## rhombohedral B5P2NSb2 (R3m)
HSE06 results
calculated band gap: 0.00 eV

## tetragonal Tl2CdGeS4 (I-42m)
GLLB-SC results
electron effective mass: 0.50 m_e

## V2Rh3 (Immm)
TASK results
density of states within about 0.2 eV of the Fermi level: 0.934 states/eV per atom

## monoclinic NiGe2F6 (C2/m)
rev-vdW-DF2 results
density: 3.861 g/cm³
mean distance to the nearest neighbour: 1.913 Å
lattice constant a: 8.217 Å
lattice constant b: 5.531 Å
lattice constant c: 6.030 Å
β of the conventional cell: 93.65 °

## ScHfAu4Si2 (Amm2)
PBEsol results
volume: 17.1 Å³/atom

## monoclinic C6H4BCl3N2Se (C2/m)
r2SCAN+D3(BJ) results
volume: 14.2 Å³/atom
measured: volume 14.43 Å³/atom (296 K, diffraction)

## rhombohedral Sr3Bi2Se4Te2 (R-3m)
r2SCAN+D4 results
electron effective mass: 0.21 m_e

## orthorhombic Pb2HgSSe2 (Cmc2_1)
HSE06 results
calculated band gap: 1.37 eV